Calculated properties

Q: What does LDA give for monoclinic Sc2Sb2S3Te3 (Cm, #8)?
A: The calculated minimum direct energy gap is 0.796 eV.

Q: What does HSE06@PBE give for a sheet of SnCdSSe (R3m) (1 layer)?
A: The calculated minimum direct energy gap is 1.823 eV.

Task: estimate the PBE0@PBE result for the fluorite-type BaCl2(111) surface (8.5 Å thick layer).
Answer: calculated minimum direct energy gap 7.441 eV

Task: estimate the HSE06@PBE result for the (11-20) surface of Al2CTe (R3m) (11.0 Å film).
Answer: calculated minimum direct energy gap 1.351 eV

Q: What does HSE06@PBE give for h-MgO?
A: The calculated minimum direct energy gap is 4.995 eV.
As measured, MgO (Fm-3m) has a band gap of 7.83 eV.

Task: estimate the PBE0@PBE result for an isolated sheet of α-GeSe (Pnma, #62) (number of layers: 3).
Answer: calculated minimum direct energy gap 2.054 eV
Measurements on GeSe (Pnma) find a smallest direct gap of 1.52 eV (nanostructure, 4 layers, diffuse reflectance).

Task: estimate the LDA result for the β-GaAlO3(100) surface (5.9 Å thick layer).
Answer: calculated minimum direct energy gap 3.080 eV
Experiment gives GaAlO3 (alloy, R-3c) a band gap of 6.45 eV (film, XPS energy-loss onset).

Q: What does LDA give for monoclinic SnGeS2 (P2_1/m, #11)?
A: The calculated minimum direct energy gap is 0.961 eV.

Task: estimate the HSE06 result for zincblende AlAs (F-43m, #216).
Answer: calculated minimum direct energy gap 2.633 eV
Experiment gives it a smallest direct gap of 3.13 eV (Γ point).

Q: What does PBE+D4 give for the orthorhombic HInO2(100) surface (Pmn2_1, #31) (6.7 Å thick layer)?
A: The calculated minimum direct energy gap is 1.638 eV.
In experiments on HInO2 (Pmn21), the optical gap is 3.7 eV (at an unstated temperature, by diffuse reflectance, on a powder).

Task: estimate the HSEsol result for the (11-20) surface plane of trigonal indium gallium aluminum arsenide (InGaAlAs3) (P3m1, #156) (6.2 Å thick layer).
Answer: calculated minimum direct energy gap 1.162 eV

Task: estimate the HSEsol result for the (110) surface of zinc-blende ZnSe (F-43m) (17.9 Å film).
Answer: calculated minimum direct energy gap 2.632 eV
In experiments on bulk ZnSe (zincblende, F-43m), the band gap is 2.7 eV (298 K).

Task: estimate the PBE result for a sheet of 1T-HfSe2 (P-3m1) (2 layers).
Answer: calculated minimum direct energy gap 1.499 eV
Measurements on bulk HfSe2 (1T, P-3m1) find a smallest direct gap of 2.02 eV (reflectivity).

Task: estimate the rev-vdW-DF2 result for an isolated sheet of trigonal CdH2O2 (P-3m1, #164) (number of layers: 4).
Answer: calculated minimum direct energy gap 1.798 eV

Q: What does revTPSS give for the (001) surface plane of monoclinic barium zinc oxide (Ba2ZnO3) (C2/c, #15) (18.7 Å thick layer)?
A: The calculated minimum direct energy gap is 2.677 eV.

Q: What does LDA (VWN) give for 3R-MoSe2?
A: The calculated minimum direct energy gap is 1.543 eV.
In the lab, MoSe2 (P63/mmc) shows a smallest direct gap of 1.47 eV (single crystal, optical absorption).